DFT results

Crystal; Symmetry; Case; Theory; Remark; Highest Γ-point phonon frequency [cm^-1]; experiment
SnSi3; #8; -1.5% equibiaxial strain in (001); GFN1-xTB (tight binding); without LO-TO splitting; 490; -
Cd2ZnSeTe2; I-4m2; -; PBEsol; without LO-TO splitting; 185; -
1T-platinum ditelluride; -; -0.8% equibiaxial strain in (0001); r2SCAN; without LO-TO splitting; 171; -
CaSnSe2; #166; -; r2SCAN; without LO-TO splitting; 205; -
TiFeNiSi2; #119; -; r2SCAN; without LO-TO splitting; 556; -
Ga9NAs8; #157; -; PET-MAD-S 1.6+D3(BJ) (machine-learned potential); without LO-TO splitting; 477; -
AgSn2Te3; #71; +1% [010] uniaxial strain; HSE06; without LO-TO splitting; 119; -
wurtzite cadmium monoxide; -; -; PBEsol; without LO-TO splitting; 434; CdO (rocksalt, Fm-3m): highest zone-centre phonon = 262 cm⁻¹ (infrared measurements)